Task: estimate the DFT (PBEsol) result for Cd2Se3Zn in P3m1 ([0001] axis strained uniaxially by -1%).
Answer: calculated E_g^dir 0.577 eV
Experimentally, unstrained Cd2Se3Zn (alloy, P63mc) has a band gap of 1.99 eV (295 K, photoluminescence).

Task: estimate the OFR2 result for Sr2TaNbO7 in Cm (-4.5% biaxial strain in the (001) plane, other dimensions held).
Answer: calculated E_g^dir 4.421 eV

Q: What does DFT (r2SCAN) give for CSn in P42/mnm?
A: The calculated E_g^dir is 1.249 eV.

Q: What does DFT (PBEsol) give for 8H-CSi in P63mc ((0001) plane strained biaxially by +1%, remaining dimensions unchanged)?
A: The calculated E_g^dir is 2.749 eV.
Measurements on unstrained CSi (3C, F-43m) find a smallest direct gap of 6.0 eV (298 K).

Q: What does hybrid DFT (HSE06) give for CsF6KSe in P312?
A: The calculated E_g^dir is 5.870 eV.

Q: What does DD-RSH-CAM give for ordered AlAs0.8Sb0.2 in I-4m2?
A: The calculated E_g^dir is 1.911 eV.

Q: What does HSE06+D3(BJ) give for HfS3Se3Sn2 in P3m1?
A: The calculated E_g^dir is 2.027 eV and the directionally averaged hole effective mass (harmonic mean) is 0.337 m0.

Q: What does DD-r²SCANH give for gamma-GaSe ([1-100] axis strained uniaxially by +2%)?
A: The calculated E_g^dir is 1.977 eV.
Experimentally, unstrained GaSe (R3m) has a band gap of 2.0 eV.